Calculations on MgFeBeH6 [P4/n] with DFT (r2SCAN) yield a calculated smallest valence-to-conduction band separation at the same k-point of 2.58 eV. Calculations on ordered Cs₀.₅Rb₁.₅O [R3̄m] with hybrid DFT (HSE06) yield a calculated smallest valence-to-conduction band separation at the same k-point of 1.18 eV. With hybrid DFT (HSE06), we obtain for TlHgSbTe₃ [Cmcm] a calculated smallest valence-to-conduction band separation at the same k-point of 0.68 eV. With hybrid DFT (HSE06), we obtain for CsPb2GaO6 [C2/m] a calculated smallest valence-to-conduction band separation at the same k-point of 3.02 eV. With hybrid DFT (HSE06), we obtain for YSb3F12 [Cm] a calculated smallest valence-to-conduction band separation at the same k-point of 6.36 eV. With HSE06+D3, we obtain for YBiS₃ [Pnma] a calculated smallest valence-to-conduction band separation at the same k-point of 2.43 eV, a mass per unit volume of 5.95 g/cm^3 and an energy relative to competing phases of 5 meV/atom. With hybrid DFT (HSE06), we obtain for LiGdCl4 [I41/a] a calculated smallest valence-to-conduction band separation at the same k-point of 5.80 eV. With r2SCAN0, we obtain for Rb₂LiAlF₆ [P3̄m1] a calculated smallest valence-to-conduction band separation at the same k-point of 11.34 eV, a mass per unit volume of 4.03 g/cm^3 and an energy relative to competing phases of 6 meV/atom. Calculations on KNaB2O4 [Pmn21] with hybrid DFT (HSE06) yield a calculated smallest valence-to-conduction band separation at the same k-point of 5.79 eV, a mass per unit volume of 2.20 g/cm^3 and an energy relative to competing phases of 38 meV/atom. With r2SCANh, we obtain for MoO(P₂O₇) [P1] a calculated smallest valence-to-conduction band separation at the same k-point of 3.01 eV and a mass per unit volume of 3.15 g/cm^3. Calculations on KClO₄ [P4̄] with DFT (PBE) yield a calculated smallest valence-to-conduction band separation at the same k-point of 5.39 eV. In experiments on KClO4 (Pnma), the band gap is 6.0 eV (approximate value). With hybrid DFT (HSE06), we obtain for La2InSe4Cl [C2/m] a calculated smallest valence-to-conduction band separation at the same k-point of 1.44 eV. With hybrid DFT (HSE06), we obtain for GaAlAs2 [Pna21] a calculated smallest valence-to-conduction band separation at the same k-point of 1.95 eV. With hybrid DFT (HSE06), we obtain for LiClO₄ [P4̄3m] a calculated smallest valence-to-conduction band separation at the same k-point of 8.51 eV, a mass per unit volume of 2.55 g/cm^3 and an energy relative to competing phases of 208 meV/atom. Measurements on LiClO4 (orthorhombic, Pnma) find a density of 2.428 g/cm³. With DFT (PBE), we obtain for vacancy-ordered double perovskite Cs₂PdCl₆ a calculated smallest valence-to-conduction band separation at the same k-point of 1.45 eV. With HSE06+D3, we obtain for rhombohedral BiI₃ a calculated smallest valence-to-conduction band separation at the same k-point of 3.05 eV, a mass per unit volume of 6.08 g/cm^3 and an energy relative to competing phases of -145 meV/atom. In experiments on BiI3 (R-3), the smallest direct gap is 1.96 eV (single crystal, spectroscopic ellipsometry) and the density is 5.8 g/cm³ (hexagonal, 298 K). With DFT (r2SCAN), we obtain for Ca2Al2O5 [Ima2] a calculated smallest valence-to-conduction band separation at the same k-point of 4.34 eV. With hybrid DFT (HSE06), we obtain for alpha-quartz-type GaAsO₄ a calculated smallest valence-to-conduction band separation at the same k-point of 5.49 eV. With hybrid DFT (HSE06), we obtain for Ba₂VSeS₄ [P1̄] a calculated smallest valence-to-conduction band separation at the same k-point of 2.05 eV. With r2SCAN+U, we obtain for AgNiCoF₆ [P4₂/m] a calculated smallest valence-to-conduction band separation at the same k-point of 0.83 eV. Calculations on K₂Cd₃Cl₈ [R3̄m] with hybrid DFT (HSE06) yield a calculated smallest valence-to-conduction band separation at the same k-point of 5.10 eV. Calculations on RbNaO [P4/nmm] with hybrid DFT (HSE06) yield a calculated smallest valence-to-conduction band separation at the same k-point of 3.80 eV. With hybrid DFT (HSE06), we obtain for LaSbSiO₆ [P2₁/m] a calculated smallest valence-to-conduction band separation at the same k-point of 4.58 eV. With hybrid DFT (HSE06), we obtain for TlGaSe₂ [I4/mcm] a calculated smallest valence-to-conduction band separation at the same k-point of 0.93 eV. With DFT (r2SCAN), we obtain for BeCN2 [Pc] a calculated smallest valence-to-conduction band separation at the same k-point of 2.38 eV. Calculations on Li₃NbO₄ [P6₃/mmc] with DFT (LDA) yield a calculated smallest valence-to-conduction band separation at the same k-point of 3.63 eV. With hybrid DFT (HSE06), we obtain for RbBiCd₂Se₄ [P3̄m1] a calculated smallest valence-to-conduction band separation at the same k-point of 1.99 eV. With hybrid DFT (HSE06), we obtain for SrHfN₂ [P4/nmm] a calculated smallest valence-to-conduction band separation at the same k-point of 2.65 eV, a mass per unit volume of 7.33 g/cm^3 and an energy relative to competing phases of -92 meV/atom. With r2SCAN+rVV10, we obtain for RbGeCl₃ [P2₁/m] a calculated smallest valence-to-conduction band separation at the same k-point of 4.00 eV. When it is measured, the optical gap is 3.9 eV (powder, UV-visible absorption edge). Calculations on post-perovskite CaPtO₃ with hybrid DFT (HSE06) yield a calculated smallest valence-to-conduction band separation at the same k-point of 3.21 eV. Calculations on AgAl₅S₈ [C2/m] with hybrid DFT (HSE06) yield a calculated smallest valence-to-conduction band separation at the same k-point of 0.62 eV. Calculations on NO₂ [P2₁/m] with hybrid DFT (HSE06) yield a calculated smallest valence-to-conduction band separation at the same k-point of 3.29 eV.